Computed values

CaMg6In4 [P-6m2] by mTASK -> density of electronic states g(E) within roughly 0.4 eV on either side of the Fermi level 0.298 states/eV per atom
K4AgAuBr10 [P4mm] by PBEsol (remark: doubtful: the gap is so narrow that the bands may be inverted) -> harmonic average of the effective mass of holes over crystal directions 0.261 m_e
ScRuGa [P-62m], neutral v_Ga defect (next to 3 Ru and 6 Sc), 27 atoms per supercell, pure elements as reference by rMS-RPBEl (remark: doubtful: it includes the strain energy of another functional's geometry) -> E_f 2.07 eV
Hf3ZrPt4Ga2Bi2 [C2] by r²SCAN+D3(BJ)-ATM -> mean atomic volume 20.9 A^3/atom
RbLiCd3O4 (010) [Cm], slab thickness = 3.7 Å by GAM -> IP 3.50 eV
Ti2C [I41/amd] by PBEsol -> density of electronic states g(E) within roughly 0.4 eV on either side of the Fermi level 0.518 states/eV per atom
Zr2Ta2WC5 [Cm] by HSEsol -> density of electronic states g(E) within roughly 0.4 eV on either side of the Fermi level 0.228 states/eV per atom
L12 FePd3 [Pm-3m] by rev-vdW-DF2 -> highest spin magnetic moment among all atomic sites 3.212 μB [measured: ordered moment = 2.73 μB (ordered AuCu3 type, for Fe)]
BaPdGeSi2 (100) [I4mm], slab thickness = 4.4 Å by rev-vdW-DF2 -> work function 3.77 eV
VPd3 (0001) [P63/mmc], slab thickness = 8.8 Å by HISS (remark: doubtful: the cells may be in different spin or electronic states, so their differences needn't come from the stated change) -> magnetic moment 0.65 μB per atom
Hf3SSe3Te2 [P3m1] by rVV10 -> density of electronic states g(E) within roughly 0.4 eV on either side of the Fermi level 0.220 states/eV per atom
Tl2TaSBr5 [I4mm] by PBEsol -> electron effective mass 0.90 m_e
Ca5Pd4Au [P4/mmm] by PET-OMAD-S (machine-learned potential) -> frequency of the lowest Γ-point optical mode (negative values denote imaginary frequencies) 37.15 1/cm
Zr5Ti4Ir4 (110) [I4/m], slab thickness = 7.5 Å by HSE12 (remark: doubtful: it includes the strain energy of another functional's geometry) -> surface energy γ 2.37 J/m²
HfZr2TiS4O4 [C2] by rMS-RPBEl (remark: doubtful: the cell and its end members may not have kept one structure) -> HfZr2TiO8–HfZr2TiS8 mixing energy (C222 endmembers as reference) 188.1 meV/atom
Al4N3P [P3m1], Te substituting for P, 1 in 4 by r2SCAN -> energy of substitution 2.47 eV
Cu2SiSe4 (101) [I-42m], slab thickness = 18.9 Å by PBEsol -> work function 5.41 eV
Zr4GeC2S [P-6m2] by PBEsol -> formation enthalpy -1.20 eV/atom
Ni5AuIn2 [I4/mmm] by PBEsol+DMFT -> largest long-lived d-shell local moment in the paramagnetic state 0.320 μB, largest unscreened (instantaneous) d-shell local moment 1.018 μB, ratio of the quasiparticle effective mass to the band mass 1.833
Cs2AgBiCl6 [I4/m] by PBEsol -> bulk modulus B_0 29 GPa
HfFePtAl [F-43m] by mBEEF -> density of electronic states g(E) within roughly 0.2 eV on either side of the Fermi level 0.308 states/eV per atom, average band velocity magnitude at E_F 4.850 10⁵ m/s, spin polarization around the Fermi energy 76.72 %, highest spin magnetic moment among all atomic sites 1.349 μB
NaAlI4 (100) [I-4], slab thickness = 14.3 Å by HISS+SOC -> IP 7.37 eV
LiNbO3-type ZnSnO3 [R3c] by PBEsol (remark: doubtful) -> ε_s 16.1
Cu2HgSnSe2Te2 [Fmm2], neutral v_Cu defect, 32 atoms per supercell, pure elements as reference by BEEF-vdW (remark: doubtful: it includes the strain energy of another functional's geometry) -> E_f 0.15 eV